First-principles data

- Ba2YTaO6 (barium yttrium tantalate) (P4/mmm, tetragonal), -2% uniaxial strain along [110]: PBEsol me* 0.60 mₑ
- HgZnSeTe (R3m): PET-MAD-S 1.6+D3(BJ) (machine-learned potential) E_form -0.40 eV atom⁻¹
- RbFeAs3O9 (P-6c2): PBE+U average volume per atom 16.7 A^3/atom
- Fe3Mn (Pmm2, orthorhombic), +1.6% biaxial strain in the (010) plane: MEAM (force field) average volume per atom 12.1 A^3/atom
- L12 Ga3Lu, +4.5% uniaxial strain along [111], other dimensions held: BLYP lowest ω_opt(Γ) (< 0 if imaginary) 69.49 cm^-1
- B3 aluminum antimonide, -1.5% uniaxial strain along [001]: PBEsol low-frequency dielectric constant 13.3 [experiment: unstrained AlSb (F-43m): static permittivity 12.04]
- SrMnO3 (strontium manganite) (I4/mcm, tetragonal): PBEsol highest spin magnetic moment among all atomic sites 2.461 μB [experiment: SrMnO3 (cubic, Pm-3m): ordered moment 2.6 μB (for Mn, 77 K)]
- ZrHfCN (P4/mmm, tetragonal): PET-MAD-S 1.6 (machine-learned potential) average volume per atom 12.3 A^3/atom